Computed values

At the PBE level, wurtzite gallium phosphide(101̄0) (slab thickness = 10.1 Å) shows an average nearest-neighbor distance ⟨d_NN⟩ of 2.338 Å, a slab thickness between the outermost nuclei of 8.287 Å and a closest atom–atom distance of 2.271 Å.
According to LDA, tetragonal Au₂Cu₂InSn(1 0 0) (I4mm) (slab thickness = 8.0 Å) has a D(E) averaged from about 0.2 eV below to about 0.2 eV above E_F of 0.369 states/eV per atom.
At the PBEsol level, the (100) surface of AuCu2Sn (Ama2) (6.5 Å film) shows a work function φ of 4.6 eV.
According to revPBE+D3, layered hexagonal aluminum nitride(101̄0) (P6₃/mmc) (slab thickness = 8.6 Å) has a calculated E_g of 1.9 eV. In experiments on AlN (phase not stated), the band gap is 6.08 eV (2 K, strain-free, from free exciton energies).
According to LDA, the neutral Alᵢ defect in orthorhombic In₂AlN₃ (Cmc2₁) (supercell of 36 atoms) has a calculated max. energy gap near E_F of 0.684 eV and a calculated occupied-unoccupied gap of 0.000 eV.
According to PBE, the neutral Vac_Ag defect in tetragonal SrAgNiAs₂ (I4̄m2) (biaxially strained by +2% in the (001) plane, supercell of 25 atoms, pure-element chemical potentials) (remark: doubtful: it includes the strain energy of another functional's geometry) has an energy of formation of -1.3 eV.
According to PBEsol, a neutral O vacancy in alpha-cristobalite SiO2 (P41212) (24-atom cell, Si-rich) has an energy of formation of 0.9 eV.
At the LAK level, rhombohedral Hg₄ZnSe₅(112̄0) (R3m) (slab thickness = 6.4 Å) shows an ionisation energy of 5.6 eV.
At the r2SCAN level, the (110) surface of Hf2TiC3 (I4/mmm) (4.5 Å film) shows an E_surf of 1.9 J/m².
According to rigid-ion Morse (force field), tetragonal zirconia(1 0 1) (P4₂/nmc) (slab thickness = 14.7 Å) (remark: doubtful: this method may have relaxed the cell to another structure than the given one) has an E_surf of 1.6 J/m². In experiments on ZrO2 (tetragonal, P42/nmc), the mean surface energy is 0.9 J/m² (powder, nanostructure, surface enthalpy, nanocrystalline, area from XRD crystallite size, oxide melt solution calorimetry).
At the LDA level, the Mn_Fe defect in hexagonal Cr₃Fe₃Ir₂ (P6̄m2) (1 of 9 replaced) (remark: doubtful) shows a D(E) averaged from about 0.4 eV below to about 0.4 eV above E_F of 1.034 states/eV per atom.
According to PET-OMat-S (machine-learned potential), tetragonal Mo₂Co₂Ni (I4/mmm) has an average volume per atom of 13 Å³/atom.
At the PBEsol level, the (100) surface of Sc3InN4 (I4/mmm) (6.8 Å film) shows an ionisation energy of 4.0 eV.
According to PET-OMat-S (machine-learned potential), pyrite-type copper disulfide(0 0 1) (slab thickness = 11.4 Å) has an E_surf of 0.1 J/m².
According to PBEsol, Ga4AsN3 (P-43m) has a compression modulus of 136 GPa.
At the PET-OMat-S (machine-learned potential) level, orthorhombic Cd₄Zn₄S₆TeSe (Fmm2) shows a formation energy of -0.7 eV/atom.
According to PBE+D3, Ge substituting for Ga in InGaSe2 (P-6m2) (12.5% Ge) (remark: doubtful: the moment doesn't fit the electron count, so bands are partly filled on this k-mesh) has a cell spin magnetic moment of 0.666 μ_B and a largest atomic spin magnetic moment of 0.118 μ_B.
At the PBE level, rhombohedral Y₄Hf₃ZrO₁₄ (R3̄m) (remark: doubtful) shows a harmonic average of the effective mass of holes over crystal directions of 0.793 m0.
According to SevenNet-l3i5 (machine-learned potential), monoclinic niobium pentoxide (P2/m) has an average volume per atom of 14 Å³/atom. Measurements on Nb2O5 (C2/c) find a volume of 11.91 Å³/atom (diffraction).
According to revPBE, monoclinic VMoCo₄ (C2/m) has an average volume per atom of 12 Å³/atom.
At the PBEsol level, orthorhombic PtPdSi₂(0 1 0) (Pmc2₁) (slab thickness = 18.0 Å) shows a work function φ of 4.8 eV.
At the SevenNet-l3i5 (machine-learned potential) level, monoclinic Mg₂GeSiN₄ (Pc) shows a formation energy of -0.9 eV/atom.
At the PET-OMat-S (machine-learned potential) level, tetragonal TiVMnCo (P4mm) shows an arithmetic mean of the Voigt and Reuss shear moduli of 78.30 GPa, an aggregate Young's modulus Y (VRH) of 205.9 GPa, a c11 of 316.7 GPa, a c12 of 122.5 GPa, a c13 of 124.7 GPa and a c33 of 291.5 GPa.
According to PBEsol, tetragonal SrPdPtAs₂ (P4/nmm) has a compression modulus of 111 GPa.